[r2SCAN] Ga₄SnSb₂Te (space group Fmm2, no. 42), chemically ordered, Fmm2: cell volume per atom = 29.4 Å3/atom
[HSE06+D3(BJ)] C₄H₈N₂Se₄ (space group C2/m, no. 12): calculated direct band gap = 1.176 eV
[r2SCAN] PdAu4Ag3 (space group I4/mmm), -1.2% biaxial strain in the (001) plane: length of lattice vector a = 4.040 Å, c-axis lattice parameter = 16.63 Å, crystal density = 14.91 g/cm³, avg. NN distance r_NN = 2.857 Å, shortest Au–neighbor distance in the first coordination shell = 2.856 Å, maximum first-shell bond length around gold = 2.924 Å
[PBEsol] Cd3Pb2Se4Te (space group R3m): ΔE_f = -0.40 eV atom⁻¹
[r2SCAN+rVV10] WMo₂ReS₈, two-dimensional (2D) nanosheet, -2% uniaxial strain along the shortest lattice vector: density of states within about 0.2 eV of the Fermi energy = 0.435 states/eV per atom
[HSE06] Cu2Ga4AsPSe4 (space group C222), on the lattice of Cu2Al4AsPSe4: calculated electronic band gap = 1.12 eV
[r2SCAN] Ba2Pb2Sb2O (space group I4/mmm): cell volume per atom = 32.3 Å3/atom
[mBEEF] Ca₂FeMoO₆ (space group I4/m, no. 87), lattice parameters set to Sr₂FeMoO₆ values: net magnetic moment μ = 0.40 μB per atom; vs experiment: Ca2FeMoO6 (P21/c): net moment 0.36 μB/atom (give or take 0.1, with Fe on 4% of the Mo sites, at 5 K, by SQUID magnetometry, on a polycrystal)
[r2SCAN] TiNbV₂N₄ (space group P4/mmm, no. 123), +2% (110) biaxial strain, out-of-plane dimension fixed: avg. NN distance r_NN = 2.113 Å, shortest Ti–neighbor distance in the first coordination shell = 2.115 Å, maximum first-shell bond length around titanium = 2.160 Å
[TASK] TlInMnSnI₆ (space group R3, no. 146): net magnetic moment μ = 0.50 μB per atom
[r2SCAN] LiAgSn₂Te₂F₂ (space group P-4m2, no. 115): cell volume per atom = 21.5 Å3/atom
[PBEsol] Mg₂Hg₂Zn₃CdS₈ (space group Pm, no. 6): cell volume per atom = 22.2 Å3/atom
[PBEsol] Mn₃Co₂Ni₇ (space group Pmmm, no. 47), under uniaxial strain of -0.75% in the [100] direction: net magnetic moment μ = 1.12 μB per atom
[SevenNet-l3i5 (machine-learned potential)] Co₃P (space group I-4, no. 82): cell volume per atom = 10.8 Å3/atom
[PBEsol+SOC] YFeGe (space group P4/nmm, no. 129): calculated electronic band gap = 0.00 eV
[PBEsol] Nb₃Co₈Pt (space group P3m1, no. 156): density of states within about 0.4 eV of the Fermi energy = 1.320 states/eV per atom, spin polarization P close to the Fermi level = -7.15 %, maximum local spin moment = 0.647 μ_B
[PBEsol] K₃Rb₃H₄Cl₂ (space group C2, no. 5): bulk elastic modulus = 14 GPa
[r2SCAN+D3(BJ)] TiMo₂S₂Se₄ (space group P3m1, no. 156): crystal density = 5.575 g/cm³, avg. NN distance r_NN = 2.494 Å, length of lattice vector a = 3.311 Å, c-axis lattice parameter = 19.44 Å, average of the 6 shortest interatomic distances from the Mo site = 2.527 Å
[r2SCAN] Mo₃Ru₃AgAl (space group Pmm2, no. 25): Debye temperature from elastic constants = 346.0 K
[PET-OMat-S (machine-learned potential)] La₃HfN₂ (space group I4/mmm, no. 139): bulk elastic modulus = 81 GPa
[r2SCAN] Cr₂Mn (space group C2/m, no. 12), (010) in-plane biaxial strain of +3%: cell volume per atom = 11.4 Å3/atom
[PBEsol] Yb₄SiSe₃ (space group P2/c, no. 13) (remark: doubtful: the average over energy may be far from the value at the Fermi level itself, and can even change the other way): density of states within about 0.4 eV of the Fermi energy = 5.532 states/eV per atom
[HSE06+D3(BJ)] C₁₄H₈Se₂ (space group P2₁/c, no. 14), lattice parameters set to C₁₄H₈S₂ values: calculated electronic band gap = 3.03 eV
[r2SCAN] RuCu3Al5 (space group I-4m2), +2.4% uniaxial strain along [100]: c-axis lattice parameter = 17.51 Å, crystal density = 5.051 g/cm³, avg. NN distance r_NN = 2.429 Å, shortest Al–neighbor distance in the first coordination shell = 2.404 Å, maximum first-shell bond length around aluminum = 3.036 Å, mean transverse strain ε_trans = -0.686 %